Ca3Al3NbSi2O14 (P321): theory against experiment

Static dielectric constant
- calculated, r2SCAN meta-GGA: 15
- calculated, DFT (PBEsol): 18.33
- expt.: 17.7 (single crystal, along c, resonance method)
- expt.: 13.28 (single crystal, in the basal plane, resonance method)